Simulation summary

HSE06 predicts that Bi2Si3O9 (space group #176) (P = 6 GPa) has a calculated smallest direct gap of 4.959 eV.
r2SCAN gives HgGeSe (space group #31) (remark: doubtful: it relaxed to a cell whose proportions differ from the given one's by over 8%) a lowest optical phonon at the zone centre (negative if imaginary) of 17.64 cm⁻¹.
PBEsol gives Zr2Hf2S7Se (space group #8) a volume of 22.8 Å³ per atom.
HSE06 predicts that Cs3ScF6 (space group Fm-3m) has a density of 4.057 g/cm³, a mean distance to the nearest neighbour of 2.391 Å, a lattice constant a of 9.701 Å and a mean distance from the Cs site to its first shell of neighbours of 3.327 Å.
PBEsol gives Cu4ZrSnTe6 (space group #8) a formation energy of -0.17 eV per atom.
r2SCAN+D3(BJ) predicts that C6H16O4P2 (space group #2) (remark: doubtful) has a hole mass (harmonic mean over directions) of 1.579 m_e.
revTPSS gives Zr6CN5 (space group #12) (uniaxial strain ε = -1% along [010]) a density of states within about 0.4 eV of the Fermi level of 0.283 states/eV per atom.
LDA gives ScCrIr6 (space group #123) (fixed TiCrIr6 cell) a calculated band gap of 0.00 eV.
SevenNet-l3i5 (machine-learned potential) predicts that TiFe2AlO6 (space group P4/mmm) has a volume of 10.9 Å³ per atom.
rVV10 predicts that WTa2S2Se2Te2 (space group #156) has a volume of 23.4 Å³ per atom.
PBEsol gives TiGeO4 (space group #12) (C2/m atomic arrangement with 25% mixed pairs) an onset of strong absorption (10 per μm) of 3.229 eV, a reflectance at 589 nm of 18.57 %, a refractive index at 589 nm of 2.514, an extinction coefficient at 589 nm of 0.000, a refractive index at 193 nm of 2.301 and an extinction coefficient at 193 nm of 0.974.
MS1 predicts that Sc8AsP5S2 (space group #71) (remark: doubtful: it includes the strain energy of another functional's geometry) has a formation energy of -1.71 eV per atom.
PBEsol predicts that CdCr2VO6 (space group R3) has a magnetic moment of 0.70 μB per atom.
SevenNet-0 (machine-learned potential) predicts that Y2ScIrAl3Sn2 (space group #38) has a volume of 21.5 Å³ per atom.
r2SCAN+D3(BJ) predicts that PtTe2 (space group Pnma) has a volume of 24.9 Å³ per atom. Measurements on PtTe2 (P-3m1) find a volume of 24.43 Å³/atom (diffraction).
HSE06 predicts that La2Sc4As2S (space group Cm) (-1.6% biaxial strain in the (001) plane) has a density of states within about 0.2 eV of the Fermi level of 0.601 states/eV per atom, an energy relative to the unstrained cell of 4.545 meV/atom and a mean in-plane stress, positive in tension of -1.849 GPa.